Ba₃CaRu₂O₉ (P3̄m1) was studied in r2SCAN (remark: doubtful), where its largest spin moment on one atom equals 1.677 μB.
Within HSE12s, a Mn-on-Co substitution (Mn_Co) (next to 2 Co, 4 Cr and 6 Hf) in HfCrCo (Amm2) (sublattice concentration 1/12) (remark: doubtful: it relaxed to a cell whose proportions differ from the given one's by over 8%) is found to have a density of states within about 0.4 eV of the Fermi level of 0.548 states/eV per atom.
Within PBEsol, Mn₅Fe₂Ni₃ (Cmmm) is found to have a lattice constant a of 3.972 Å, a lattice constant b of 19.83 Å, a lattice constant c of 2.876 Å, a density of 8.248 g/cm³, a mean distance to the nearest neighbour of 2.422 Å and a shortest distance between two atoms of 2.393 Å.
The (11-20) surface of CaCuAs (P-6m2) (4.1 Å film) was studied in r2SCAN+rVV10 (remark: doubtful: it includes the strain energy of another functional's geometry), where its surface energy equals 1.17 J/m2.
Within HSE06, the (001) surface of NiPt (I41/amd) (3.8 Å film) (remark: doubtful: it includes the strain energy of another functional's geometry) is found to have a surface energy of 1.84 J/m2.
Within r2SCAN-L, Pd₂NiAu (P4/mmm) (remark: doubtful: the average over energy may be far from the value at the Fermi level itself, and can even change the other way) is found to have a spin polarisation near the Fermi level of -55.31 %.
Within rVV10, a Sb-on-Sn substitution (Sb_Sn) (next to 5 Se and 1 Te) in ordered SnSe₁.₅Te₀.₅ (Pm) (sublattice concentration 1/8) (remark: doubtful: it relaxed to a cell whose proportions differ from the given one's by over 8%) is found to have a substitution energy of 0.41 eV.
Within r2SCAN, Pb substituting for Al in ScAu2Al (Fm-3m) (1 in 8) is found to have a density of states within about 0.4 eV of the Fermi level of 0.367 states/eV per atom.
Within mBEEF, a neutral In vacancy (V_In) (12-fold site) in ScAuIn₅ (P4/mmm) (28 atoms/cell) is found to have a density of states within about 0.4 eV of the Fermi level of 0.397 states/eV per atom.
Experimentally, TmVO4 (I41/amd) has a volume of 12.66 Å³/atom (diffraction). scheelite thulium vanadate was studied in PET-OMat-S (machine-learned potential), where its volume equals 11.8 Å³/atom.
A (0001)-oriented surface of Zn₆InGa₈ (R3̄) (9.4 Å thick film) was studied in LDA (remark: doubtful: it includes the strain energy of another functional's geometry), where its surface energy equals 0.73 J/m2.
Within PBEsol, CuTe₂Se₂ (C2/c) is found to have a shortest distance between two atoms of 2.368 Å.
Within HSE06, a Si-on-Ga substitution (Si_Ga) in ZrCu₂Ga (Fm3̄m) (sublattice concentration 1/8) is found to have a substitution energy of 0.59 eV.
Within LDA, BaSrHfSe4 (Pm) (remark: doubtful: it includes the strain energy of another functional's geometry) is found to have an energy of formation of -1.64 eV/atom.
Neutral Fe on the P site (Fe_P) in ThFe₄P₁₂ (Im3̄) (34 atoms/cell) was studied in HSE06, where its calculated widest gap near the Fermi level equals 0.476 eV, its calculated gap between filled and empty levels equals 0.476 eV, its net spin moment of the cell equals 1 μB and its largest spin moment on one atom equals 2.454 μB.
Within LDA, a (101̄0)-oriented surface of Y₃IrPd₂Al₃ (P6̄2m) (12.1 Å thick film) is found to have a work function of 2.74 eV.
A (010)-oriented surface of ordered Hf₀.₆Ti₀.₄C (Immm) (9.0 Å thick film) was studied in r2SCAN, where its calculated band gap equals 0.00 eV.
Within r2SCAN, a (112̄0)-oriented surface of Ba₂IrNiZn₆ (R3̄m) (6.6 Å thick film) is found to have a work function of 3.30 eV.
Measurements on undoped ScVO4 (I41/amd) find an optical gap of 3.49 eV (77 K, lowest band of the luminescence excitation spectrum). A W-on-Sc substitution (W_Sc) in zircon-type scandium vanadate (sublattice concentration 1/6) was studied in r2SCANh, where its calculated widest gap near the Fermi level equals 2.346 eV, its calculated gap between filled and empty levels equals 0.969 eV, its net spin moment of the cell equals 3 μB and its largest spin moment on one atom equals 0.933 μB.
Within PBEsol+SOC, the (100) surface of UPAs (P4/nmm) (7.6 Å film) (remark: doubtful) is found to have a work function of 4.21 eV.
Within PET-OMat-S (machine-learned potential), Ti₂CrMnO₈ (Cm) is found to have a shear modulus (Hill average) of 59.81 GPa, a Young's modulus (Hill average) of 159.9 GPa, a highest zone-centre vibration of the computed cell of 815.8 cm⁻¹, an energy of mixing from Cr3MnO8 and Ti3MnO8 in the Cm structure of -6.274 meV/atom, a Poisson's ratio (Hill average) of 0.337 and a longitudinal speed of sound in a polycrystal of 7.933 km/s.
Within HSE06, SrZn₂GeSi (I4mm) is found to have a density of states within about 0.2 eV of the Fermi level of 0.154 states/eV per atom.
Within LDA+U, the (100) surface of VBiO3 (Pnma) (5.6 Å film) is found to have a largest spin moment on one atom of 1.573 μB.
Within PET-OMat-S (machine-learned potential), a neutral W-on-Co antisite in WCoPt (Imm2) (27-atom cell, from the pure elements) is found to have a defect formation energy of 1.32 eV.